compound, space group, system, theory, remark, result, experiment
TiSnPtS6, "R3, no. 146", -, HSE06+D3(BJ), without LO-TO splitting, highest Γ-point phonon frequency 354 cm-1, -
cubic Ca2Sn, Fm-3m, -1% uniaxial strain along [001], r²SCAN, -, mean atomic volume 36 Å³ per atom, -
wurtzite-stannite Cu2CdSiS4, -, -, SOGGA11, -, mean atomic volume 19 Å³ per atom, volume 19.24 Å³/atom (diffraction)
CuZn2Si, "Pmm2, no. 25", -, PET-OMAD-S (machine-learned potential), -, mean atomic volume 13 Å³ per atom, -